Calculated properties

Task: estimate the SevenNet-l3i5 (machine-learned potential) result for InBNSb (No. 160) (-0.75% uniaxial strain along [11-20]).
Answer: volume 18 Å³/atom

Q: What does SevenNet-0 (machine-learned potential) give for HfZrSe4 (No. 115)?
A: The volume is 24 Å³/atom.

Q: What does Buckingham (force field) give for rutile TiO2 (+1.5% uniaxial strain along [110])?
A: The volume is 10 Å³/atom.
When unstrained TiO2 (P42/mnm) is measured, the volume is 10.38 Å³/atom (diffraction).

Task: estimate the PBE result for Cr2MnB2 (No. 58).
Answer: volume 9 Å³/atom

Task: estimate the PBEsol result for RuCo2NiSi8 (No. 160) (-3% uniaxial strain along [11-20]).
Answer: volume 13 Å³/atom

Q: What does r2SCAN give for Hf3Si3N8 (No. 174)?
A: The volume is 13 Å³/atom.

Q: What does PBEsol give for Hf2TiSnO8 (Immm) (+0.75% uniaxial strain along [010])?
A: The volume is 12 Å³/atom.

Task: estimate the PW91 result for Li (Fm-3m) (+1% biaxial strain in the (111) plane).
Answer: volume 21 Å³/atom
When unstrained Li (Fm-3m) is measured, the volume is 21.35 Å³/atom (diffraction).